First-principles data

| compound | space group | theory | remark | E_form [eV per atom] | lab value |
|---|---|---|---|---|---|
| monoclinic Au₂AsPS₈ | C2 | vdW-DF2 | - | -0.09 | - |
| orthorhombic Mg₂TiO₄ | Imma | r2SCAN | - | -3.14 | Mg2TiO4 (Fd-3m): formation enthalpy = -2164 kJ/mol (298 K) |
| Zr₂InC MAX phase | - | SevenNet-0 (machine-learned potential) | - | -0.73 | - |
| orthorhombic Ti₃TaNi₂ | Fmm2 | HSE06 | - | -0.22 | - |
| monoclinic VMoSi₃Ge | Cm | PET-OMat-S (machine-learned potential) | - | -0.35 | - |
| monoclinic Cs₄Sn₄BrCl₁₁ | Pm | PET-OMAD-S+D3(BJ) (machine-learned potential) | - | -1.59 | - |
| orthorhombic Al₅N₂As₃ | Imm2 | r2SCAN | - | -0.75 | - |
| rhombohedral HfMo₄ | R3̄m | HSE06 | - | -0.03 | - |
| tetragonal BeZnGe₂Sb₄ | I4̄ | LDA | doubtful: it includes the strain energy of another functional's geometry | 0.05 | - |
| tetragonal NaAlO₂ | I4̄2d | r2SCAN | - | -2.86 | NaAlO2 (Pna21): formation enthalpy = -1130 kJ/mol, or -2.94 eV/atom (298 K, thermochemical tables) |
| rhombohedral SrZrO₃ | R3̄c | r2SCAN | - | -3.64 | SrZrO3 (Pnma): formation enthalpy = -422.6 kcal/mol, or -3.665 eV/atom (298 K) |
| monoclinic ScSb₃Se₄Te₂ | Cm | r2SCAN+D3(BJ) | - | -0.60 | - |
| monoclinic HfZr₃O₈ | P2/m | optB86b-vdW | doubtful: it includes the strain energy of another functional's geometry | -3.67 | - |
| orthorhombic Hf₄AuZn | Cmmm | BLYP | doubtful: it includes the strain energy of another functional's geometry | -0.29 | - |
| orthorhombic LaGaOSe₂ | Pca2₁ | r2SCAN | - | -2.06 | - |
| tetragonal CuAlBr₄ | I4̄ | HSE06 | - | -1.09 | - |
| tetragonal Cd₅S₄Se | I4̄ | BLYP | doubtful: it includes the strain energy of another functional's geometry | -0.66 | - |
| AgSCO3F3 | R-3 | r2SCAN+rVV10 | doubtful: it includes the strain energy of another functional's geometry | -1.36 | - |
| tetragonal IrPd₃In₄ | P4/mmm | HSE06 | doubtful: it includes the strain energy of another functional's geometry | -0.59 | - |
| trigonal In₃AlAs₂Bi₂ | P3m1 | HSE06 | - | -0.16 | - |
| cubic Ba₂YAuO₆ | Fm3̄m | HSE06 | doubtful: it includes the strain energy of another functional's geometry | -2.13 | - |
| rhombohedral IrCo₃GeSi₃ | R3 | r2SCAN | - | -0.39 | - |
| cubic Ga₄Sb₃P | P4̄3m | rev-vdW-DF2 | - | -0.15 | - |
| monoclinic Hf₂TeSe₄S₂ | C2 | HSE06 | doubtful: it includes the strain energy of another functional's geometry | -1.03 | - |